DFT results

* Mg4Co (space group I4/m): BEEF-vdW average volume per atom 18.8 Å^3/atom
* InAl3P2As2 (space group P3m1): PET-MAD-S 1.6 (machine-learned potential) average volume per atom 23.0 Å^3/atom
* MgLa2 (space group Cmcm), (001) biaxial strain, ε = -0.5%: HSE average volume per atom 34.1 Å^3/atom
* NaZr2BiTe2 (space group R-3m), pressure: 1.5 GPa: GGA-PBEsol (remark: without LO-TO splitting) maximum zone-center phonon frequency (no LO-TO splitting) 202 cm^-1
* MoTaN (space group P4/nmm): r2SCAN+rVV10+SOC theoretical band gap Eg 0.00 eV
* TiOs2Pb (space group Fm-3m): HISS longitudinal sound velocity vl (polycrystalline) 5.127 km/s, transverse acoustic velocity vT in polycrystalline form 2.803 km/s, Debye temperature from elastic constants 370.7 K
* ZrNbV2Ge2 (space group P4mm): HSEsol K0 193 GPa
* WVSi2 (space group P4mm): GGA-PBEsol Debye temperature from elastic constants 538.8 K
* BaNi2Sn2O7 (space group I4/mmm): rigid-ion Morse (force field) (remark: not the ground state) minimum optical phonon frequency ω_min at the Γ point (imaginary modes negative) 111.8 cm^-1
* GeIBr2 (space group C2/m), pressure: 6 GPa: optB88-vdW (remark: without LO-TO splitting) maximum zone-center phonon frequency (no LO-TO splitting) 313 cm^-1
* Mg2Zn5S7 (space group R3m), in the Mg2Cd5S7 lattice: r²SCAN (remark: without LO-TO splitting) maximum zone-center phonon frequency (no LO-TO splitting) 339 cm^-1
* cubic perovskite SrFeO3, (110) biaxial strain, ε = +1.5%: HSE theoretical band gap Eg 0.00 eV; vs expt.: SrFeO3 (Pm-3m): band gap 0.0 eV (film, ellipsometry)
* TaIr3 (space group P63/mmc): GGA-PBEsol heat of formation -0.68 eV atom⁻¹
* CaYCuGa (space group F-43m): PET-OMat-S (machine-learned potential) (remark: without LO-TO splitting) maximum zone-center phonon frequency (no LO-TO splitting) 200 cm^-1
* GaTe (space group R-3m), +1.5% [11-20] uniaxial strain: HSE06+D3(BJ) average volume per atom 29.1 Å^3/atom; vs expt.: unstrained GaTe (C2/m): volume 29.94 Å³/atom (diffraction)
* RbKGaF5 (space group Pmmm): GGA-PBEsol (remark: without LO-TO splitting) maximum zone-center phonon frequency (no LO-TO splitting) 507 cm^-1